Simulation summary

GaIn₃Se₃S (P3m1) by MACE-MPA-0+D3(BJ) (machine-learned potential) -> shear modulus (Hill average) 19.22 GPa, Young's modulus (Hill average) 48.65 GPa, elastic constant C11 76.54 GPa, elastic constant C12 28.18 GPa, elastic constant C13 13.79 GPa, elastic constant C33 54.96 GPa
AgPt₂IrMo₄ (Pmm2), (001) plane strained biaxially by -0.75% by MACE-MPA-0 (machine-learned potential) -> energy relative to the unstrained cell 2.897 meV/atom, mean in-plane stress, positive in tension -4.083 GPa
In₂SeS (Pmn2₁), (001) plane strained biaxially by +0.8% by PBE -> computed smallest direct gap 1.438 eV
ScBiO₃ (P4mm), 8 GPa by PBEsol -> lowest optical phonon at the zone centre (negative if imaginary) -100.3 cm⁻¹
W₃Ge₂Si₄ (Cm), (100) plane strained biaxially by +0.75% by r2SCAN -> energy relative to the unstrained cell 2.518 meV/atom, mean in-plane stress, positive in tension 3.957 GPa
TaVSe₄ (P6̄m2), opposite spins on successive (0001) layers by PBE+D3(BJ) -> density 7.438 g/cm³, mean distance to the nearest neighbour 2.543 Å
Sc2Ge2S5 (P-3m1) by HSE06 -> computed band gap 1.38 eV
AlGaIn₂S₆ (R3), R3-ordered, unlike-pair fraction 62% by PET-OMAD-S (machine-learned potential) -> energy relative to the R3 order with 25% unlike pairs 15.20 meV/atom
NaO (P4₂/mmc) by MACE-MPA-0 (machine-learned potential) -> formation energy -0.81 eV/atom [measured: Na2O2 (P-62m): formation enthalpy -510.9 kJ/mol (298 K)]
SnZrS₃Se (P3m1), 3 GPa by GLLB-SC -> computed band gap 0.99 eV
WB₄ (Immm), (001) plane strained biaxially by +0.75% by PBEsol -> lowest optical phonon at the zone centre (negative if imaginary) 303.6 cm⁻¹
Ni₂Pt₂SiGe₃ (Pm) by r2SCAN -> density of states within about 0.2 eV of the Fermi level 0.352 states/eV per atom
Zn₄Mg₂S₃Te₃ (P3m1) by PET-OMat-S (machine-learned potential) -> lowest optical phonon at the zone centre (negative if imaginary) 21.94 cm⁻¹
CuIr (P6̄m2), lattice fixed to that of CoCu by PBE -> mean distance to the nearest neighbour 2.496 Å, mean distance from the Ir site to its 12 nearest neighbours 2.531 Å
willemite-II Si₃N₄, 16 GPa by r2SCAN -> computed smallest direct gap 5.101 eV [measured: Si3N4 (cubic spinel, Fd-3m) at ambient pressure: band gap 4.8 eV (powder, soft X-ray absorption and emission spectroscopy)]
Hf2TiS6 (P-3m1) by HSE06 -> computed band gap 1.22 eV
GeHf₅N₈ (I4̄) by PET-OMat-S (machine-learned potential) -> formation energy -1.27 eV/atom
fcc Cu by PET-MAD-S 1.6 (machine-learned potential) -> bulk modulus 132 GPa [measured: bulk modulus 135.3 GPa (single crystal, from literature single-crystal elastic constants)]
HgSnS2 (R3m) by rev-vdW-DF2 -> formation energy -0.22 eV/atom
InNaCs₂Cl₆ (Fm3̄m) by PBEsol -> bulk modulus 22 GPa
MnCr₂Sb₃ (P3̄m1) by PBE -> density of states within about 0.4 eV of the Fermi level 0.607 states/eV per atom, spin polarisation near the Fermi level 9.25 %, largest spin moment on one atom 2.816 μB
V4Zn5 (I4/mmm) by AM05 -> density of states within about 0.2 eV of the Fermi level 0.693 states/eV per atom
HfZrCN (Cm), lattice fixed to that of TiHfCN by r2SCAN -> mean distance to the nearest neighbour 2.201 Å, mean distance from the Zr site to its 6 nearest neighbours 2.231 Å
AlGa₃As₄ (Cm), (010) plane strained biaxially by -3% by HSE06@PBE -> computed smallest direct gap 1.231 eV [measured: Ga0.75Al0.25As (alloy, F-43m): band gap 1.81 eV (film, 300 K, direct, reflectivity)]